First-principles data

- MgScIr4Ga2 (#123): DFT (LDA) electronic density of states near the Fermi level (within about 0.4 eV) 0.218 states/eV per atom
- LiCa2Y3S6 (#12): DFT (r2SCAN) bulk modulus B0 70 GPa
- Au8Al(100) surface (#12), 17.6 Å film: HISS electronic density of states near the Fermi level (within about 0.2 eV) 0.223 states/eV per atom
- AlGaSbAs (Cmmm): hybrid DFT (HSE06) average distance d_avg from Ga to the 4 nearest atoms 2.584 Å
- TlHfS2Cl (#11): DFT-PBEsol cell volume per atom 25.5 Å^3/atom
- 2H-tungsten telluride, neutral antisite tungsten on the tellurium sublattice, 24-atom cell, Te-rich: rev-vdW-DF2 defect formation enthalpy ΔHf 4.63 eV
- Sc3Ir2Ga4, (001)-oriented film, about 14 Å thick (on the ordered crystal's own axes), with Pb for the outermost Ga: rev-vdW-DF2 work function Φ 3.96 eV
- ordered Mg0.2Zn0.8Sc (#123): r2SCAN+D3(BJ)-ATM cell volume per atom 19.2 Å^3/atom
- Co3Ni2Si5(110) surface (#123), 3.9 Å film: DFT (LDA) (remark: doubtful) electronic density of states near the Fermi level (within about 0.2 eV) 0.523 states/eV per atom
- NbRu2Al (Fm-3m), Bi substituting for Al, 1 in 8: DFT (r2SCAN) electronic density of states near the Fermi level (within about 0.4 eV) 0.572 states/eV per atom
- LaCr6S8 (#148), neutral interstitial boron, 30-atom cell: PBEsol+DMFT maximum PM-phase persistent d-shell moment 0.322 Bohr magnetons, maximum instantaneous local moment of a d shell 1.998 Bohr magnetons
- Co2BiO6 (#162): DFT-PBEsol electronic density of states near the Fermi level (within about 0.4 eV) 0.648 states/eV per atom, spin polarization ratio near the Fermi energy -35.31 %, largest on-site spin moment 0.534 Bohr magnetons
- CrSnO2 (R-3m), neutral O vacancy, 28-atom cell: hybrid DFT (HSE06) electronic density of states near the Fermi level (within about 0.4 eV) 0.121 states/eV per atom, spin polarization ratio near the Fermi energy 0.31 %, total spin moment per cell 20.63 Bohr magnetons, largest on-site spin moment 2.655 Bohr magnetons
- anti-CdI2-type dititanium oxide: GFN1-xTB (tight binding) electronic density of states near the Fermi level (within about 0.4 eV) 2.733 states/eV per atom
- B11 TiAg (P4/nmm), In substituting for Ag, 1 in 16: PET-MAD-S 1.6 (machine-learned potential) substitution energy E_sub -0.30 eV
- Ag2HfCl6, neutral vacancy on the silver sublattice in a sheet, 36-atom cell: DFT (r2SCAN) vertical height h between the lowest and highest atoms 2.955 Å, mean outward relaxation of the nearest neighbours around the defect 0.034 Å, largest displacement of a host atom 0.147 Å
- SrRh2 (#194): DFT (r2SCAN) lattice parameter a 5.424 Å, c lattice constant 8.922 Å, D_calc 8.573 g/cm3, mean NN distance 2.857 Å, minimum nearest-neighbour distance 2.695 Å; vs experiment: SrRh2 (Cu2Mg type (C15), Fd-3m): density = 8.605 g/cm³
- MgSnZn2O4 (#8), neutral vacancy on the zinc sublattice (site 2 of 2), 32-atom cell, from the pure elements: r2SCAN+D3(BJ) defect formation enthalpy ΔHf 0.77 eV
- Mg3Zn4O7 (#44), neutral vacancy on the zinc sublattice (site 2 of 2), 28-atom cell: RS-DDH (remark: doubtful: the k-mesh, or the interpolation on it, may be too coarse) computed highest occupied to lowest unoccupied eigenvalue gap 1.046 eV
- Ge6Si5C (#6), bismuth atom occupying a germanium lattice site (site 2 of 6), 1 in 12: DFT (LDA) (remark: doubtful: it includes the strain energy of another functional's geometry) substitution energy E_sub 1.62 eV
- TaNbInC (#187), neutral tantalum self-interstitial, 32-atom cell: DFT (r2SCAN) electronic density of states near the Fermi level (within about 0.4 eV) 0.399 states/eV per atom
- Mn3Ga2Al2, (100)-oriented film, about 8 Å thick (on the ordered crystal's own axes), with Sn for the outermost Al: hybrid DFT (HSE06) work function Φ 4.48 eV
- ordered W0.375Mo0.625 (#229): r2SCAN+SOC electronic density of states near the Fermi level (within about 0.4 eV) 0.519 states/eV per atom
- Ti3Te (Pm-3m): DFT-PBEsol cell volume per atom 17.0 Å^3/atom
- ordered HfSn0.5Ge0.5O4 (#47), nitrogen atom occupying an oxygen lattice site (next to 1 Hf and 2 Sn), 1 in 24: DFT-PBEsol total spin moment per cell 1 Bohr magnetons, largest on-site spin moment 0.684 Bohr magnetons
- IrGe (#62): r2SCAN+D3(BJ) cell volume per atom 15.4 Å^3/atom; vs experiment: volume = 15.37 Å³/atom (diffraction)
- V5RuGa2 (P-4m2), Nb substituting for V (site 1 of 2), 1 in 20: r2SCAN+rVV10 electronic density of states near the Fermi level (within about 0.4 eV) 0.947 states/eV per atom
- Mg2NiBr6 (#12), ultrathin sheet, 1 layer: PET-OMat-S+D3(BJ) (machine-learned potential) cleavage energy Ecl 0.22 J/m^2
- MnCrPt6 (#123): DFT (r2SCAN) cell volume per atom 14.9 Å^3/atom
- Pb5CdS6 (#12): hybrid DFT (HSE06) computed VBM–CBM gap 1.34 eV
- Cu2HgSiSe2Te2 (#39): DFT (r2SCAN) median optical excitation energy 3.379 eV
- Mg2Pt9Ga (P4/mmm), neutral Ga-on-Mg antisite, 24-atom cell: DFT-PBEsol electronic density of states near the Fermi level (within about 0.4 eV) 0.672 states/eV per atom